First-principles data

* CaICl (P213): G0W0 with spin-orbit coupling theoretical band gap 6.51 eV
* Ba2SeS3 (P1): G0W0 with spin-orbit coupling theoretical band gap 2.84 eV
* BaRu4Sb12 (Im-3): r2SCAN meta-GGA theoretical band gap 0.00 eV; vs experimental value: band gap 0 eV (filled skutterudite, a metal, no gap)
* Li5PdCuSi2 (P3m1): r2SCAN meta-GGA theoretical band gap 0.00 eV
* silver antimony sulfide (R-3m): r2SCAN+rVV10 theoretical band gap 0.27 eV; vs experimental value: AgSbS2 (miargyrite, monoclinic, Cc): band gap 1.72 eV (powder, diffuse reflectance spectroscopy)
* Li2Cd3SiAs4 (I-42m), start: r²SCAN: GW (G0W0 from r2SCAN) theoretical band gap 0.65 eV
* ZnC2H5Cl (Pmn21): HSE06 hybrid DFT theoretical band gap 4.85 eV
* Sr3Ge2O3Te3 (R3m), start: r²SCAN: GW (G0W0 from r2SCAN) theoretical band gap 2.43 eV
* Sr2PmAlO5 (P4mm): r2SCAN meta-GGA (remark: 4f levels left out) theoretical band gap 3.65 eV
* lithium strontium germanate (I-42m): G0W0 with spin-orbit coupling theoretical band gap 7.17 eV
* Li3Ca4IrN4 (Cmmm): DFT (PBEsol) theoretical band gap 0.00 eV
* Sr2UN3Cl (P-6m2): HSE06 hybrid DFT theoretical band gap 2.06 eV
* K4Zr3Se14 (C2/c): HSE06 hybrid DFT theoretical band gap 2.23 eV
* HgTaWS4 (Amm2): HSE06 hybrid DFT theoretical band gap 0.29 eV
* Cs2SiSb2 (Ibam): HSE06 hybrid DFT theoretical band gap 1.20 eV
* NiGeS (Pmn21): HSE06 hybrid DFT theoretical band gap 0.00 eV